Computed values

## VRh2Cu [Ama2], at the lattice parameters of VRh2Pt
GGA-PBEsol results
electron-phonon coupling strength λ: 0.306
electronic mean free path ℓ at 300 K: 5.194 nm

## CdI2-type VI2 [P-3m1]
r²SCAN+D3(BJ) results
atomic volume: 32.3 Å³ per atom

## Be2Zn2TeS3 [Pm]
r²SCAN+SOC results
effective mass of electrons: 0.33 mₑ

## La2AgGa3 [P3m1]
r²SCAN results
atomic volume: 24.0 Å³ per atom

## TaHfSi [Fmmm]
vdW-DF3-opt1 results
near-Fermi-level density of states (DOS, window half-width ≈ 0.2 eV): 0.548 states/eV per atom

## AgH4MoNSe4 [I-4]
r²SCAN+D3(BJ) results
hole conductivity effective mass (directional harmonic mean): 1.066 mₑ

## Ge4SSeTe2 [R3m], pressure: 6 GPa
r²SCAN results
lowest ω_opt(Γ) (< 0 if imaginary): 47.84 cm^-1

## NaLi2TlI4 [Cmmm]
r²SCAN results
remark: doubtful: the cell and its end members may not have kept one structure
formation energy referenced to the Cmmm phases of Na3TlI4 and Li3TlI4: 25.74 meV atom⁻¹

## hexagonal LiO, ε = -1.5% along [11-20], all other strain components zero
WC results
calculated energy gap: 2.03 eV
experiment: unstrained LiO (P63/mmc): optical gap = 3.0 eV (powder, 295 K, UV/Vis diffuse reflectance)

## epsilon-InSe
HLE17 results
calculated energy gap: 0.93 eV
experiment: band gap = 1.31 eV (4 K, near-band-edge photoluminescence peak)

## InGa2B2As5 [R3m]
r²SCAN+SOC results
atomic volume: 20.1 Å³ per atom

## In3GaN2SbP [Cm]
PET-OMAD-S (machine-learned potential) results
Voigt–Reuss–Hill shear modulus: 29.46 GPa
isotropic Young's modulus in the Voigt–Reuss–Hill (VRH) scheme: 78.70 GPa
ν_VRH: 0.336
Vickers hardness (empirical model): 4.448 GPa
vL (polycrystal): 4.454 km/s
speed of sound (shear waves, polycrystal): 2.214 km/s